compound  space group  case  measured  theory  remark  result
GaPOS3  P1  Cl-on-O substitution (Cl_O), 16.7% Cl doping  -  DFT-HSE06  -  calculated width of the largest electronic gap close to EF 1.541 eV; calculated energy gap between occupied and unoccupied states 1.541 eV; total spin moment per cell 1 μ_B; largest local spin magnetic moment μ_spin 0.261 μ_B
SnY2CaO6  R3  Zn-on-Ca substitution (Zn_Ca), substituted fraction x = 1/4  -  DFT-HSE06  -  calculated width of the largest electronic gap close to EF 5.115 eV; calculated energy gap between occupied and unoccupied states 5.115 eV
PbAuNaTe2  P-1  neutral missing Te atom (v_Te), cell size N_atoms = 30  -  SG4  -  calculated width of the largest electronic gap close to EF 0.836 eV; calculated energy gap between occupied and unoccupied states 0.836 eV
Ga6P5As  P-4m2  -  -  DFT-r2SCAN  -  calculated width of the largest electronic gap close to EF 1.751 eV; calculated energy gap between occupied and unoccupied states 1.751 eV
TiS3  P21/m  Rh-on-S substitution (Rh_S) (site 2 of 3), substituted fraction x = 1/24  undoped TiS3 (P21/m): band gap 1.3 eV  HSEsol  -  calculated width of the largest electronic gap close to EF 0.360 eV; calculated energy gap between occupied and unoccupied states 0.360 eV; total spin moment per cell 1 μ_B; largest local spin magnetic moment μ_spin 0.709 μ_B
wolframite TaInO4  P2/c  Mo-on-Ta substitution (Mo_Ta), substituted fraction x = 1/4  -  DFT-r2SCAN  -  calculated width of the largest electronic gap close to EF 2.491 eV; calculated energy gap between occupied and unoccupied states 0.465 eV
Zr3HfS6Se2  P2/m  Te-on-Se substitution (Te_Se), 25% Te doping  -  r2SCAN+D3(BJ)  -  calculated width of the largest electronic gap close to EF 0.426 eV; calculated energy gap between occupied and unoccupied states 0.426 eV
CaP2O4H4  C2/c  neutral missing O atom (v_O) (2-fold site), cell size N_atoms = 44  -  HISS  -  calculated width of the largest electronic gap close to EF 5.912 eV; calculated energy gap between occupied and unoccupied states 5.912 eV
ReO3-type WO3  -  -  WO3 (monoclinic): band gap 2.6 eV (approximate value)  DD-RSH-CAM  -  calculated width of the largest electronic gap close to EF 2.038 eV; calculated energy gap between occupied and unoccupied states 2.038 eV
ordered Rb0.8K0.2H  R-3m  neutral missing H atom (v_H) (site 2 of 3), cell size N_atoms = 40  -  DD-RSH-CAM  -  calculated width of the largest electronic gap close to EF 2.887 eV; calculated energy gap between occupied and unoccupied states 2.390 eV; total spin moment per cell 1 μ_B; largest local spin magnetic moment μ_spin 0.016 μ_B
Cs3H2F  Immm  Ba-on-Cs substitution (Ba_Cs) (site 2 of 2), substituted fraction x = 1/27  -  DFT-HSE06  doubtful: the k-mesh, or the interpolation on it, may be too coarse  calculated width of the largest electronic gap close to EF 3.667 eV
Zn2Cd2SSe3  Amm2  neutral missing Cd atom (v_Cd), cell size N_atoms = 32  -  DFT-r2SCAN  doubtful: the moment doesn't fit the electron count, so bands are partly filled on this k-mesh  calculated width of the largest electronic gap close to EF 1.344 eV; calculated energy gap between occupied and unoccupied states 0.000 eV
SnPt2SSe5  P3m1  -  -  HISS+SOC  -  calculated width of the largest electronic gap close to EF 0.709 eV; calculated energy gap between occupied and unoccupied states 0.709 eV
columbite TiO2  -  Y-on-Ti substitution (Y_Ti), substituted fraction x = 1/8  TiO2 (Pbcn): optical gap 3.18 eV (nanostructure, roughly, taken as an indirect gap, at an unstated temperature, by EELS and diffuse reflectance, on a nanocrystalline powder)  SCAN0  doubtful: the moment doesn't fit the electron count, so bands are partly filled on this k-mesh  calculated width of the largest electronic gap close to EF 3.583 eV; calculated energy gap between occupied and unoccupied states 0.000 eV; total spin moment per cell 0.500 μ_B; largest local spin magnetic moment μ_spin 0.257 μ_B
cubic K2SiH6  Fm-3m  F-on-H substitution (F_H), substituted fraction x = 1/24  -  DD-RSH-CAM  -  calculated width of the largest electronic gap close to EF 4.720 eV; calculated energy gap between occupied and unoccupied states 4.720 eV
BiSnSbTe4  -  Ge-on-Bi substitution (Ge_Bi) in a sheet, substituted fraction x = 1/4  -  DFT-HSE06  -  calculated width of the largest electronic gap close to EF 0.959 eV; calculated energy gap between occupied and unoccupied states 0.000 eV
OsCl4  Cmmm  -  -  r2SCAN+D3(BJ)  -  calculated width of the largest electronic gap close to EF 0.991 eV; calculated energy gap between occupied and unoccupied states 0.991 eV
full-Heusler GaFe2V  -  -  -  DFT-HSE06  -  calculated width of the largest electronic gap close to EF 1.056 eV; calculated energy gap between occupied and unoccupied states 1.056 eV
MoMgO4  C2/c  N-on-O substitution (N_O) (2-fold site), substituted fraction x = 1/24  MoMgO4 (C2/m): optical gap 4.97 eV (the energy at which the edge's Urbach tails converge, from 100 to 500 K, by optical absorption, on a single crystal)  HSE06+D3(BJ)  doubtful  calculated width of the largest electronic gap close to EF 1.918 eV
CrTlC2O6  R-3  -  -  AM05  -  calculated width of the largest electronic gap close to EF 1.584 eV; calculated energy gap between occupied and unoccupied states 1.584 eV
AgCN4H4  P-1  -  -  HSE06+D3(BJ)  -  calculated width of the largest electronic gap close to EF 4.082 eV; calculated energy gap between occupied and unoccupied states 4.082 eV
Cd2Hg2ZnSe5  I-4m2  S substituting for Se (next to 2 Cd and 2 Zn), 10% S  -  HISS  -  calculated width of the largest electronic gap close to EF 1.148 eV; calculated energy gap between occupied and unoccupied states 1.148 eV
Bi3GaO6  P21/c  F substituting for O (site 2 of 3), 1 in 24  -  DFT (LDA)  -  calculated width of the largest electronic gap close to EF 1.965 eV; calculated energy gap between occupied and unoccupied states 0.000 eV
Hg3Cd4SeTe6  P1  As-on-Te substitution (As_Te) (site 3 of 6), substituted fraction x = 1/12  -  DFT-HSE06  -  calculated width of the largest electronic gap close to EF 0.603 eV; calculated energy gap between occupied and unoccupied states 0.000 eV
Sr2CuO2Cl  R-3m  neutral Sr interstitial, 24-atom cell  -  N12-SX  -  calculated width of the largest electronic gap close to EF 2.665 eV; calculated energy gap between occupied and unoccupied states 2.665 eV
Mg2Ba2Sb2O  P63/mmc  -  -  DFT-HSE06  -  calculated width of the largest electronic gap close to EF 1.385 eV; calculated energy gap between occupied and unoccupied states 1.385 eV
BiScMg2O6  R3  -  -  B1WC  -  calculated width of the largest electronic gap close to EF 3.436 eV; calculated energy gap between occupied and unoccupied states 3.436 eV
HfBaS3  Cmmm  -  -  DFT-HSE06  -  calculated width of the largest electronic gap close to EF 1.613 eV; calculated energy gap between occupied and unoccupied states 1.613 eV
brownmillerite In2Sr2O5  Ima2  K-on-Sr substitution (K_Sr), 25% K doping  -  DFT-HSE06  doubtful: the moment doesn't fit the electron count, so bands are partly filled on this k-mesh  calculated width of the largest electronic gap close to EF 1.998 eV; calculated energy gap between occupied and unoccupied states 0.000 eV; total spin moment per cell 0.500 μ_B; largest local spin magnetic moment μ_spin 0.151 μ_B
YSc2N3  Cmcm  C substituting for N (next to 4 Sc and 1 Y), 1 in 18  -  DFT-HSE06  -  calculated width of the largest electronic gap close to EF 1.265 eV; calculated energy gap between occupied and unoccupied states 0.000 eV
Sn3GeS2Se6  P3m1  -  -  HSE06+D3(BJ)  -  calculated width of the largest electronic gap close to EF 0.678 eV; calculated energy gap between occupied and unoccupied states 0.678 eV
VBiMnO5  P1  -  VBiMnO5 (P-1): band gap 1.8 eV (powder, diffuse reflectance)  DD-PBE0  -  calculated width of the largest electronic gap close to EF 3.361 eV; calculated energy gap between occupied and unoccupied states 3.361 eV; largest local spin magnetic moment μ_spin 4.343 μ_B